DFT results

CdZnSSe in Pmn2<sub>1</sub>, Cl<sub>Se</sub> center, 1 of 8 replaced by DFT-LDA (remark: doubtful: it includes the strain energy of another functional's geometry) => substitutional energy 0.69 eV
In6AlAs5Sb2 in P1, neutral In interstitial, 28-atom cell, from the pure elements by HSE06 hybrid DFT (remark: doubtful: it includes the strain energy of another functional's geometry) => formation energy 3.00 eV
SrPt<sub>2</sub>CuGa in I-4m2, (1 0 0) slab, 6.3 Å thick film by r2SCAN meta-GGA => calculated band gap 0.00 eV
NbCo<sub>5</sub> in Cmmm, (1 0 0) slab, 3.6 Å thick film by DFT (PBEsol) => surface energy per unit area 2.92 J m⁻²
CaY<sub>6</sub>Se<sub>8</sub> in Fm-3m by r2SCAN meta-GGA => electronic density of states near the Fermi level (within about 0.4 eV) 0.262 states/eV per atom
V<sub>2</sub>AgO<sub>6</sub> in P-1, (1 1 0) slab, 9.9 Å thick film by PBEsol+U => largest atomic spin magnetic moment 0.416 μB
InBi<sub>3</sub>S<sub>2</sub>SeTe<sub>3</sub> in Imm2 by r2SCAN meta-GGA => atomic volume 29.4 Å3/atom
MgYPt<sub>4</sub>Al<sub>2</sub> in R-3m, (11-20) slab, 4.3 Å thick film by r2SCAN+D3(BJ)-ATM (remark: doubtful: it includes the strain energy of another functional's geometry) => surface energy per unit area 1.63 J m⁻²
CrMoCN in P-3m1, (11-20) surface, 6.9 Å film by DFT (PBEsol) (remark: doubtful: differences from other cells or methods may come from unequal k-meshes, smearings or other settings) => largest atomic spin magnetic moment 0.962 μB
PdTe, (11-20) slab, t ≈ 10 Å, outermost Pd atoms replaced with Fe by DFT-LDA => net magnetization 0.35 μ_B/atom
BeCu<sub>2</sub>I<sub>4</sub> in I-42m, neutral I<sub>i</sub> center, 35-atom host supercell by r2SCAN meta-GGA => net μ<sub>spin</sub> per cell 1 μB, largest atomic spin magnetic moment 0.185 μB
chalcopyrite CuAlSe<sub>2</sub> in I-42d, Ni<sub>Cu</sub> center, 10% Ni doping by DFT (PBEsol) => net μ<sub>spin</sub> per cell 1 μB, largest atomic spin magnetic moment 0.668 μB
B20 CoSi, vanadium replacing Co, 1 of 16 replaced by DFT (PBEsol) => calculated ε(lowest unoccupied) − ε(highest occupied) 0.000 eV
RbPb<sub>2</sub>Br<sub>5</sub> in Fmmm, In<sub>Pb</sub> center, 1 of 8 replaced by HSE06 hybrid DFT => calculated maximum bandgap in the neighbourhood of the Fermi energy 1.647 eV, calculated ε(lowest unoccupied) − ε(highest occupied) 1.077 eV, net μ<sub>spin</sub> per cell 1 μB, largest atomic spin magnetic moment 0.406 μB [lab value: undoped RbPb2Br5 (tetragonal (NH4)Pb2Br5 type, I4/mcm): optical gap = 3.36 eV (powder, 300 K, diffuse reflectance UV-Vis)]
BeHg6Te7 in R3 by DFT (PBEsol) => a 11.91 Å, unit cell dimension c 11.03 Å
RbBiF<sub>6</sub> in R-3 by DFT (PBEsol) => calculated ε(lowest unoccupied) − ε(highest occupied) 3.136 eV